Computed values

1. La6As2SbBi2P [C2/m]: MACE-MPA-0 (machine-learned potential) atomic volume 32.6 Å3/atom
2. Cd2MgTe3 [#36], uniaxially strained by -2.25% along [001]: r2SCAN+D3(BJ) atomic volume 33.8 Å3/atom
3. InZn2Rh [#119]: MACE-MPA-0 (machine-learned potential) atomic volume 15.8 Å3/atom
4. Al2GaP2As [#156], uniaxially strained by +1% along [11-20]: r2SCAN atomic volume 21.3 Å3/atom
5. iron(II) sulfide [#194]: RPA@r2SCAN (remark: doubtful: it includes the strain energy of another functional's geometry) formation energy per atom -0.29 eV atom⁻¹; vs measured: FeS (Fe-rich pyrrhotite): formation enthalpy -23.9 kcal/mol, or -0.518 eV/atom
6. CdZn2C3N6 [#12]: r2SCAN formation energy per atom -0.09 eV atom⁻¹
7. Zn2PtBaSi [#107]: HSEsol DOS near EF (about ±0.2 eV) 0.344 states/eV per atom
8. Mn5Si [#65], pressure: 2 GPa: PBEsol lattice parameter a 3.865 angstrom, lattice constant b 8.432 angstrom, cell parameter along the c axis 3.869 angstrom, crystal density 7.974 g/cm³, mean nearest-neighbour distance 2.383 angstrom, distance from manganese to the closest atom in its first coordination shell 2.375 angstrom
9. InMo3 [#123]: PBEsol C13 149.6 GPa, C33 219.7 GPa, C44 104.6 GPa, direction-averaged Drude plasma frequency 3.629 eV, bare in-plane plasma frequency ωp,ab 3.959 eV, ħω_p,c 2.858 eV
10. TiAg2SeTe2 [#36]: PBEsol atomic volume 27.7 Å3/atom
11. ordered Cd0.5Zn0.5S [#186]: PBEsol (remark: without LO-TO splitting) highest Γ-point phonon frequency 339 cm⁻¹
12. rutile GeO2 [P42/mnm], +2.4% uniaxial strain along [110], other dimensions held: PET-OMAD-S+D3(BJ) (machine-learned potential) E(ε) − E(0) 7.708 meV atom⁻¹, uniaxial stress (tension positive) 10.64 GPa
13. PtZr2 [#71]: r2SCAN DOS near EF (about ±0.4 eV) 0.561 states/eV per atom, highest phonon frequency at q = 0 for the cell used in the calculation 235.7 cm⁻¹
14. Ga4BAs3Sb2 [R3m]: PET-OMat-S (machine-learned potential) shear modulus (VRH average) 30.97 GPa, modulus of elasticity (Hill average) 78.43 GPa, C11 93.53 GPa, C12 35.98 GPa, C13 30.16 GPa, C33 126.0 GPa
15. Sn2CN4 [#41]: r2SCAN+D3(BJ) (remark: doubtful: it includes the strain energy of another functional's geometry) formation energy per atom 0.23 eV atom⁻¹
16. AlZr [#62]: HSE06 atomic volume 19.3 Å3/atom
17. HgMg3S2Te2 [#156]: LAK effective mass of electrons 0.18 m₀
18. RhMgKH6 [#216]: HSE06 calculated Eg (direct) 4.672 eV
19. silver tetrachloroaurate [#15], (001) biaxial strain, ε = -1%: r2SCAN+D3(BJ) lowest zone-centre optic mode frequency (negative when imaginary) 26.46 cm⁻¹
20. AlBN2 [P-4m2], -3% uniaxial strain along [100]: DD-RSH-CAM calculated Eg (direct) 5.242 eV
21. GaGeO3 [P-31m]: SevenNet-0 (machine-learned potential) atomic volume 13.1 Å3/atom
22. Cu3AgY2 [#99]: PBEsol DOS near EF (about ±0.2 eV) 0.421 states/eV per atom, shear modulus (VRH average) 27.56 GPa, modulus of elasticity (Hill average) 75.17 GPa, C11 109.4 GPa, C12 74.53 GPa, C13 83.12 GPa
23. Rh2FeZr3 [#123]: PBEsol+SOC net magnetization 0.11 Bohr magnetons per atom
24. GeS [P3m1]: LDA atomic volume 20.8 Å3/atom; vs measured: GeS (Pnma): volume 20.48 Å³/atom (diffraction)